Calculated properties

the study of adsorption in HSE06+D4 (starting from r²SCAN+rVV10's structures) predicts that the (110) surface of Ba4SbAsO in I4mm has a CO adsorption energy (HSE06+D4) of -1.22 eV. the study of doping limits (r²SCAN+rVV10, against HSE06's band edges) predicts that LiIn5S8 in F-43m has an n-type Fermi-level limit below EC of -0.658 eV and an E_pin(p-type) − E_VBM of 1.15 eV. r2SCAN gives TiIrGe in Pnma a magnetic moment per atom of 0.00 μ_B/atom. HSE06 predicts that Ho2Mn2O7 pyrochlore (remark: 4f levels left out) has a computed bandgap of 2.77 eV. PBEsol gives carbon in an interstitial position in L12 Ni3Ge in Pm-3m a binding energy Eb of one inserted C atom of -0.97 eV, a lattice volume expansion due to a single carbon interstitial of 8.7 Å3 and a change in total cell magnetisation on addition of one carbon atom of 0.00 μ_B. r2SCAN gives BaZn2As2 in P-3m1 a crystal density of 5.76 g/cm^3, an energy relative to competing phases of 40 meV per atom and an E_coh per atom of 2.94 eV/atom. evGW0 from r²SCAN gives monoclinic Ga2O3 a smallest direct gap from eigenvalue self-consistent GW0 of 5.21 eV. Experiment gives it a smallest direct gap of 4.9 eV (β, ARPES). r2SCAN gives a neutral vacancy on the niobium sublattice in cubic double perovskite Sr2AlNbO6 a vacancy-induced change in total magnetic moment of 1 μ_B. PBE0 gives Zr8Si7O28(AsO4) in I-4 a crystal density of 5.28 g/cm^3 and an energy relative to competing phases of 116 meV per atom. r²SCAN+rVV10 predicts that Mg24Zn7CrTe32 in P-42m has a cell volume per atom of 32.1 Å³ per atom. HSE06 gives In24V7SbO56 in Fmm2 a computed bandgap of 2.85 eV. r2SCAN predicts that a (0001) slab of Ni2In-type MnPtGa has a surface energy σ of 1.25 J/m2. r2SCAN predicts that L12-ordered CuAu3 has a cell volume per atom of 16.1 Å³ per atom. Measurements on it find a volume of 15.76 Å³/atom (diffraction). r²SCAN+rVV10 gives the (211) surface of YNiB4 in I4/mmm (no spin) a surface energy σ of 2.62 J/m2. r2SCAN predicts that Ba3Mn2RuO9 in R3m has a magnetic moment per atom of 0.00 μ_B/atom. the study of doping limits (r²SCAN+rVV10, against HSE06's band edges) predicts that hexagonal InGaO3 has an n-type Fermi-level limit below EC of -1.60 eV, an E_pin(p-type) − E_VBM of 1.11 eV and a doping limit (lesser of n-type and p-type) of -1.60 eV.